First-principles data

With r²SCANh, we obtain for Al2SrS4 (Fddd) a total magnetic moment per atom of 0.00 μB per atom.

Calculations on LiSbO3 (R-3) with DFT (r2SCAN) yield a total magnetic moment per atom of 0.00 μB per atom.

With hybrid DFT (HSE06), we obtain for Zn4CaSe5 (P3m1) a total magnetic moment per atom of 0.00 μB per atom.

Calculations on GaMgLaO4 (Pnma) with DFT (r2SCAN) yield a total magnetic moment per atom of 0.00 μB per atom.

With r²SCAN+rVV10, we obtain for Bi2GeTe4 (R-3m) a total magnetic moment per atom of 0.00 μB per atom.

With r²SCAN+rVV10, we obtain for K2ZrTeO6 (Fm-3m) a total magnetic moment per atom of 0.00 μB per atom.

Calculations on DyCoSn (Pnma) with DFT (r2SCAN) (remark: 4f moments left out) yield a total magnetic moment per atom of 0.00 μB per atom.

Calculations on ordered WSe0.5S1.5 (P3m1) with vdW-DF-cx yield a total magnetic moment per atom of 0.00 μB per atom.

With r²SCAN+rVV10, we obtain for AlBi3S6 (Cmc21) a total magnetic moment per atom of 0.00 μB per atom.

With DFT (r2SCAN), we obtain for Pd3ScLi4 (P4mm) a total magnetic moment per atom of 0.00 μB per atom.

Experimentally, CoSr2Si2O7 (P-421m) has a saturation moment per atom of 0.2917 μB (single crystal, in a saturating field, 2 K, high-field magnetization up to 32 T). With r²SCAN+U, we obtain for åkermanite-type CoSr2Si2O7 a total magnetic moment per atom of 0.00 μB per atom.

Calculations on TiBa4O6 (R-3c) with DFT (r2SCAN) yield a total magnetic moment per atom of 0.00 μB per atom.

Calculations on Y3Ge3Si2 (Fdd2) with DFT (r2SCAN) yield a total magnetic moment per atom of 0.00 μB per atom.

Calculations on Y4Au3Ge (Pmm2) with DFT (r2SCAN) yield a total magnetic moment per atom of 0.00 μB per atom.

Calculations on Ni2LiO4 (Imma) with r²SCANh (remark: the magnetic order is undecided) yield a total magnetic moment per atom of 0.14 μB per atom.

Calculations on IrMn3 (P63/mmc) with DFT (r2SCAN) yield a total magnetic moment per atom of 1.00 μB per atom.

Calculations on russellite WBi2O6 with DFT (r2SCAN) yield a total magnetic moment per atom of 0.00 μB per atom.

With r²SCAN+U, we obtain for VRb2O3 (Cmcm) (remark: the magnetic order is undecided) a total magnetic moment per atom of 0.17 μB per atom.

With DFT (r2SCAN), we obtain for Fe21Mn2B6 (Fm-3m) (remark: the magnetic order is undecided) a total magnetic moment per atom of 1.45 μB per atom.

With HSE06+D3, we obtain for BiSe2 (C2/m) a total magnetic moment per atom of 0.00 μB per atom.

Calculations on ordered Mg0.25Hg0.5Cd0.25Te (I-42m) with DFT (r2SCAN) yield a total magnetic moment per atom of 0.00 μB per atom.

With DFT (r2SCAN), we obtain for Sn4Ag4Nd3 (Immm) (remark: 4f moments left out) a total magnetic moment per atom of 0.00 μB per atom.

Calculations on V3CaO8 (C2/m) with r²SCAN+U (remark: the magnetic order is undecided) yield a total magnetic moment per atom of 0.08 μB per atom.

Calculations on GaPtTh (P-62m) with DFT (r2SCAN) yield a total magnetic moment per atom of 0.00 μB per atom.

Calculations on CdZnSb2 (P212121) with r²SCAN+rVV10 yield a total magnetic moment per atom of 0.00 μB per atom.

Calculations on TaHf2Ge2 (P4/mbm) with DFT (r2SCAN) yield a total magnetic moment per atom of 0.00 μB per atom.

With DFT (r2SCAN), we obtain for YHf4N4 (I4/m) a total magnetic moment per atom of 0.00 μB per atom.

With r²SCAN+rVV10, we obtain for Nd3InC (Pm-3m) (remark: 4f moments left out) a total magnetic moment per atom of 0.00 μB per atom.

With r²SCAN+D4, we obtain for Sb4Cl13F7 (P1) a total magnetic moment per atom of 0.00 μB per atom.

With DFT (r2SCAN), we obtain for CoMoSi (Pnma) a total magnetic moment per atom of 0.30 μB per atom.

With DFT (r2SCAN), we obtain for BeCdS2 (I-42d) a total magnetic moment per atom of 0.00 μB per atom.

With DFT (r2SCAN), we obtain for ZnAg2SiO4 (Pc) a total magnetic moment per atom of 0.00 μB per atom.